DFT results

Formula, Space group, Case, lab value, Theory, Remark, Result
Ga3AlP4, No. 160, (0001)-plane biaxial strain: +1.2%, -, GFN1-xTB (tight binding), -, elastic strain energy 2.929 meV per atom; direction-averaged in-plane stress σip (positive for tension) 1.726 GPa
BeBrCl, No. 55, uniaxial [001] strain of -1%, -, r²SCAN+rVV10, -, hole effective mass mh* harmonically averaged over directions 1.957 m0; elastic strain energy 0.543 meV per atom; tension-positive uniaxial stress -0.601 GPa
Li2NiMn3O8, R-3m, -0.5% biaxial strain in the (0001) plane, -, DFT-PBE, not the ground state, strain along the (0001) plane normal 0.337 %
HfZr3C4, Pm-3m, +1.2% biaxial strain in the (110) plane, -, PET-OMat-S (machine-learned potential), -, elastic strain energy 5.526 meV per atom; direction-averaged in-plane stress σip (positive for tension) 5.604 GPa
ScPb2NbO6, No. 38, -, -, SevenNet-l3i5 (machine-learned potential), -, lowest zone-center optical phonon frequency (negative if imaginary) 41.07 1/cm
LaYAl2O6, I-42m, +2.4% uniaxial strain along [110], -, SevenNet-0 (machine-learned potential), -, cell volume per atom 10.9 Å³ per atom
AgCo2, No. 164, -, -, PET-OMat-S (machine-learned potential), -, lowest zone-center optical phonon frequency (negative if imaginary) 71.77 1/cm
FePt2Ni, No. 156, -, -, EAM (force field), -, bulk modulus B 198 GPa
Pt3IrSi4, No. 8, "-1.5% strain along [001], no Poisson relaxation", -, DFT-r2SCAN, -, ⟨dNN⟩ 2.402 Å; d_min(Pt–first shell) 2.403 Å; longest Pt–neighbour distance in the first coordination sphere 2.923 Å
SnHgS2, No. 160, -, -, rev-vdW-DF2, -, elastic tensor component C13 21.67 GPa; elastic tensor component C33 96.33 GPa; elastic tensor component C44 4.57 GPa; isotropic Poisson ratio (VRH) 0.392
Ni4Al2BiSb, No. 6, uniaxial [001] strain of -1%, -, DFT (LDA), -, longest Ni–neighbour distance in the first coordination sphere 3.083 Å; mean transverse normal strain 0.383 %
MgZnO2, No. 166, -, "MgZnO2 (alloy, P63mc): band gap = 4.5 eV (film)", HSE06@PBE, -, computed min. direct gap 5.212 eV